Calculated properties

compound  space group  functional  result  measured
Cd(OH)Cl  P63mc  HSE06+D3  HSE06 maximum zone-center phonon frequency without the non-analytical term correction 3797 cm⁻¹; fraction of the total IR intensity in the strongest line (HSE06) 34 %; HSE06 IIR of the most intense line 467 km/mol per formula unit; total IR intensity per unit volume (HSE06) 23.23 km/mol per Å³  -
Ni3Sb4O6F6  I-43m  HSE06 hybrid DFT  HSE06 maximum zone-center phonon frequency without the non-analytical term correction 733 cm⁻¹; HSE06 IIR of the most intense line 3591 km/mol per formula unit; total IR intensity per unit volume (HSE06) 32.95 km/mol per Å³; fraction of the total IR intensity in the strongest line (HSE06) 41 %; wavenumber of the most intense infrared band calculated with HSE06 733 cm⁻¹  -
Li2UCl6  P-31m  HSE06 hybrid DFT  HSE06 maximum zone-center phonon frequency without the non-analytical term correction 300 cm⁻¹; HSE06 IIR of the most intense line 1642 km/mol per formula unit; total IR intensity per unit volume (HSE06) 13.70 km/mol per Å³; fraction of the total IR intensity in the strongest line (HSE06) 56 %; wavenumber of the most intense infrared band calculated with HSE06 169 cm⁻¹  -
trigonal K2GeF6  -  HSE06 hybrid DFT  HSE06 maximum zone-center phonon frequency without the non-analytical term correction 613 cm⁻¹; HSE06 IIR of the most intense line 576 km/mol per formula unit; total IR intensity per unit volume (HSE06) 12.34 km/mol per Å³; fraction of the total IR intensity in the strongest line (HSE06) 35 %; wavenumber of the most intense infrared band calculated with HSE06 591 cm⁻¹  highest zone-centre phonon = 630 cm⁻¹ (powder, Raman)